First-principles data

| formula | space group | case | method | remark | average volume per atom [Å³/atom] | measured |
|---|---|---|---|---|---|---|
| H1 P1 Zn2 | #187 | - | DFT-LDA | - | 15 | - |
| Na2 Nb1 O6 Ta1 | #146 | - | SevenNet-0 (machine-learned potential) | - | 12 | - |
| Mo1 O5 W1 | #38 | - | DFT (PBEsol) | - | 13 | - |
| Al2 As3 Ga3 N2 | #44 | - | DFT (PBE) | - | 18 | - |
| Ge1 Si1 | #166 | -0.5% biaxial strain in the (0001) plane | DFT (PBEsol) | - | 21 | - |
| Ti3In2Ga3 | P-6m2 | - | DFT (PBE) | - | 19 | - |
| Hf1 O6 Pb2 Sn1 | #123 | at 10 GPa | DFT (PBEsol) | - | 13 | - |
| rutile SnO₂ | - | -1.6% biaxial strain in the (001) plane | PET-MAD-S 1.6 (machine-learned potential) | - | 12 | unstrained SnO2 (P42/mnm): volume = 11.92 Å³/atom (diffraction) |
| MnCoSn | P63/mmc | - | PET-OMat-S (machine-learned potential) | - | 15 | - |
| Al2 La1 Lu1 O6 | #155 | +2% biaxial strain in the (0001) plane | PET-OMAD-S (machine-learned potential) | - | 11 | - |
| Hf1 S8 Ti2 Zr1 | #6 | -1.2% biaxial strain in the (001) plane | GFN1-xTB (tight binding) | doubtful: it relaxed to a cell whose proportions differ from the given one's by over 8% | 18 | - |
| rock-salt AgCl | Fm-3m | - | SCAN | - | 21 | volume = 21.33 Å³/atom (diffraction) |
| B1 Co1 | #62 | -2.4% uniaxial strain along [100] | DFT-LDA | - | 7 | unstrained B1 Co1 (Pnma): volume = 7.86 Å³/atom (diffraction) |
| Ti5Ge3 | P63/mcm | -3% biaxial strain in the (11-20) plane | DFT (PBEsol) | - | 15 | unstrained Ti5Ge3 (P63/mcm): volume = 16.06 Å³/atom (diffraction) |
| Ta2ZrC3 | Immm | - | PET-OMAD-S (machine-learned potential) | - | 11 | - |
| Rb2 Se3 | #36 | - | DFT (PBEsol) | - | 32 | volume = 34.02 Å³/atom (diffraction) |
| As2 Ga3 In1 Sb2 | #35 | +2% biaxial strain in the (001) plane | PBE+D3 | - | 29 | - |
| C1 Cl2 P2 Sr2 | #12 | -2% biaxial strain in the (001) plane | PET-OMat-S+D3(BJ) (machine-learned potential) | - | 26 | - |
| Mg1 O6 Sn2 Zn1 | #146 | - | SevenNet-l3i5 (machine-learned potential) | - | 12 | - |
| C2 Hf5 N3 | #139 | +2.4% uniaxial strain along [001] | PET-OMat-S (machine-learned potential) | - | 12 | - |
| O2 Si1 | #70 | +1.2% uniaxial strain along [001] | Tersoff (force field) | - | 15 | unstrained O2 Si1 (P3221): volume = 12.58 Å³/atom (298 K, diffraction) |
| Mg1 O3 Ti1 | #160 | - | r2SCAN+rVV10 | - | 12 | Mg1 O3 Ti1 (R-3): volume = 10.25 Å³/atom (diffraction) |
| Al2 Cu2 Hf1 O8 Sn1 | #44 | - | SevenNet-l3i5 (machine-learned potential) | - | 11 | - |
| Ba2CaOsO6 | Fm-3m | +2.25% biaxial strain in the (111) plane | DFT (PBEsol) | - | 15 | unstrained Ba2CaOsO6 (Fm-3m): volume = 14.60 Å³/atom (diffraction) |